DFT results

Q: What does PBEsol give for NbCa2N3 (C2/c, no. 15)?
A: The Debye temperature from elastic constants is 489.2 K.

Q: What does PBEsol give for Br substituting for B (BrB) in manganese diboride (P6/mmm, no. 191) (1 out of 16)?
A: The ⟨dNN⟩ (dopant site, 3-fold coordination) is 2.407 Å and the relative change in volume per atom is 12.54 %.

Q: What does PBEsol give for the (100) surface of Ba2AuSe (Cmcm) (11.3 Å film)?
A: The electron work function is 2.49 eV.

Q: What does r²SCAN give for the (100) surface of SrPd2Ge2 (I4/mmm) (4.4 Å film)?
A: The surface energy per unit area is 0.96 J m⁻².

Task: estimate the PBEsol result for the (110) facet of Ba2SeTe (P4/mmm, no. 123) (thickness t = 6.8 Å).
Answer: EA 2.50 eV

Task: estimate the r²SCAN result for the (010) facet of AlPtY (Pnma, no. 62) (thickness t = 6.6 Å).
Answer: density of electronic states g(E) within roughly 0.2 eV on either side of the Fermi level 0.778 states/eV per atom

Task: estimate the r²SCAN result for Sn5Cu2AgAu4 (P3m1, no. 156).
Answer: unit-cell edge length a 4.250 Å and cell length c 16.13 Å

Q: What does v2-sregTM give for Pt2TaW (C2/m, no. 12)?
A: The computed bandgap is 0.00 eV.

Q: What does PBEsol give for O substituting for N (ON) in PtRhSr2N (P4/mmm, no. 123) (16.7% O doping)?
A: The density of electronic states g(E) within roughly 0.4 eV on either side of the Fermi level is 0.366 states/eV per atom.

Q: What does r²SCAN give for Li2PbMnCl6 (R-3)?
A: The Debye temperature from elastic constants is 226.3 K.

Task: estimate the PET-MAD-S 1.6 (machine-learned potential) result for Ca2N2S (C2/c).
Answer: E_f -1.31 eV per atom

Task: estimate the WC result for the (001) facet of Y2MgF8 (C2/m, no. 12) (thickness t = 4.3 Å).
Answer: EA 1.80 eV

Task: estimate the HSE12s result for UAsTe (P4/nmm, no. 129).
Answer: net magnetic moment μ 0.71 μB/atom
Experiment gives UAsTe (I4/mmm) a saturation moment per atom of 0.43 μB (magnetization).

Task: estimate the MN15-L result for a neutral Cu-on-Pd antisite defect (CuPd) (site 2 of 4) in In2CuPd9 (P4/mmm, no. 123) (24-atom host supercell).
Answer: density of electronic states g(E) within roughly 0.4 eV on either side of the Fermi level 0.665 states/eV per atom

Q: What does r²SCAN give for LiPdH (P4/mmm)?
A: The unit-cell edge length a is 2.777 Å and the cell length c is 3.924 Å.

Q: What does HSE06+D3 give for Ni substituting for Li (NiLi) in LiH3NI (P2_1, no. 4) (1 out of 12)?
A: The unit-cell edge length a is 4.485 Å, the b is 5.944 Å, the cell length c is 7.418 Å, the mean dopant–nearest-neighbour distance is 2.034 Å and the relative change in volume per atom is -0.905 %.

Task: estimate the HSE06 result for a neutral Ir interstitial in Ca2IrPd3Ga4 (P-4m2) (30-atom cell).
Answer: density of electronic states g(E) within roughly 0.4 eV on either side of the Fermi level 0.317 states/eV per atom

Task: estimate the PBEsol result for Bi substituting for Sb (BiSb) in AuZr3Hf3Sb2 (P31m, no. 157) (1 out of 6).
Answer: density of electronic states g(E) within roughly 0.4 eV on either side of the Fermi level 0.627 states/eV per atom

Q: What does r²SCAN+SOC give for Mg substituting for In in La4InGa2 (R-3m) (1 in 4)?
A: The substitutional energy is 0.75 eV.

Task: estimate the PBEsol result for VNi14Ga (P4/mmm).
Answer: density of electronic states g(E) within roughly 0.4 eV on either side of the Fermi level 1.381 states/eV per atom, spin polarisation near the Fermi level -35.42 % and largest atomic spin magnetic moment 0.648 μ_B

Q: What does HSE12 give for an ultrathin sheet of O3-nickel(IV) oxide (N = 2 layers)?
A: The VBM depth below vacuum is 10.08 eV.

Q: What does LAK give for the (110) surface of Pb4SnSSe4 (I4/m) (13.5 Å film)?
A: The EA is 3.17 eV.

Task: estimate the HSE06 result for RuPd3SiGe3 (Pm) (remark: doubtful: it includes the strain energy of another functional's geometry).
Answer: E_f -0.57 eV per atom

Q: What does r²SCAN+SOC give for Ga substituting for In in Ir3InAl2 (P4/mmm) (1 in 4)?
A: The density of electronic states g(E) within roughly 0.4 eV on either side of the Fermi level is 0.231 states/eV per atom.